Computed values

Q: What does r2SCAN with spin-orbit coupling give for HgIn2Se4 (I-42m)?
A: The r²SCAN band gap including spin–orbit coupling is 0.84 eV.
In the lab, HgIn2Se4 (I-4) shows a band gap of 1.45 eV.

Q: What does r2SCAN with spin-orbit coupling give for TaInHg<sub>2</sub>O<sub>6</sub> (R-3)?
A: The r²SCAN band gap including spin–orbit coupling is 1.51 eV.